First-principles data

compound  space group  case  method  remark  computed band gap [eV]  observed
ordered Mg0.75Zn0.25O  P4/mmm  -  HSEsol  -  4.43  -
BaSrHfTiO6  P4/nmm  -  DFT (PBEsol)  -  1.85  -
CuAu-ordered Ga0.5Al0.5As  P-4m2  -  optB88-vdW  -  0.79  -
CeHf3O8  Pm-3m  -  HSE03  -  3.46  -
zinc-blende boron arsenide  -  -  r2SCAN meta-GGA  -  1.38  band gap = 1.8 eV (approximate value)
LiAlO2  P41212  (001) surface, 9.4 Å film  LAK  -  4.36  -
ordered CsAuBr1.5Cl1.5(110) slab  Fmm2  thickness t = 12.0 Å  HSE06@PBE  doubtful: the k-mesh, or the interpolation on it, may be too coarse  2.05  -
CdZnS2  P3m1  (11-20) surface, 3.9 Å film  PBEsol+D3(BJ)  -  2.96  -
BiAsSeTe2  -  two-dimensional structure  HSEsol  -  1.07  -
LiCuS2  Pnnm  (100) surface, 8.8 Å film  DFT (PBEsol)  -  0.63  -
TiGeSi(010) slab  Fdd2  thickness t = 6.4 Å  DFT (PBE)  -  0.00  -
Ba2Sr2Hf3ZrO12  P4mm  -  optB86b-vdW  -  3.56  -
β-MgCl2  P-3m1  -  r²SCAN+rVV10  -  6.34  MgCl2 (R-3m): band gap = 9.2 eV
orthorhombic GeS  Pnma  sheet, 2 layers  rev-vdW-DF2  -  1.41  GeS (Pnma): band gap = 1.6 eV (nanostructure, 60 layers, absorption edge)
ordered Cd0.5Mg0.125Zn0.375Te  I-4m2  -  RPBE  -  0.91  -
zinc-blende GaP  F-43m  (110) surface, 11.7 Å film  DFT (PBE)  -  1.21  bulk GaP (cubic, F-43m): band gap = 2.26 eV (300 K)
ScGa2N3  Cmc21  -  HSE03  -  4.09  -
ordered In0.5Ga0.5Sb(11-20) slab  P3m1  thickness t = 6.7 Å  r²SCAN+rVV10  -  0.64  bulk In0.5Ga0.5Sb (alloy, F-43m): band gap = 0.34 eV
GaAlO3(11-20) slab  R-3  thickness t = 4.9 Å  HSE06@PBE  -  3.62  GaAlO3 (alloy, R-3c): band gap = 6.45 eV (film, XPS energy-loss onset)
Ta3CN2(010) slab  Ama2  thickness t = 9.0 Å  DFT (PBE)  -  0.00  -
ordered W0.5Mo0.5Ge0.5Si1.5(010) slab  Amm2  thickness t = 4.6 Å  r2SCAN meta-GGA  -  0.00  -
NaBiSSe  R3m  -  HSE06@PBE  -  1.93  -
Ge2SiP3  Cm  two-dimensional structure, layer number N = 1  DFT-LDA  -  1.72  -
ZrGe  -  (10-10) film, about 10 Å thick  PW91  -  0.00  -
tin carbide (SnC)  -  two-dimensional structure  SCAN  -  1.25  -
Bi2InSbTe6  Cm  sheet, 2 layers  rSCAN  -  0.45  -
cubic calcium zirconium oxide  Pm-3m  -  PBE0@PBE  -  5.92  -
alpha-molybdenum(VI) oxide  -  two-dimensional structure, 2-layer stack  DFT-LDA  -  1.57  bulk MoO3 (Pnma): optical gap = 3.1 eV (commercial sample, approximate, optical absorption edge)
rhombohedral bismuth iodide  -  two-dimensional structure, 2-layer stack  HSE06 hybrid DFT  -  3.16  BiI3 (6-layer polytype, R-3): band gap = 2.8 eV (film, 1 layer, scanning tunnelling spectroscopy)
CsRb3O4  C2  -  revPBE  -  2.10  -
vanadium diselenide (VSe2)  P-3m1  two-dimensional structure, 2-layer stack  vdW-DF  -  0.00  -
CoNi3(0001) slab  P63/mmc  thickness t = 8.0 Å  WC  -  0.00  -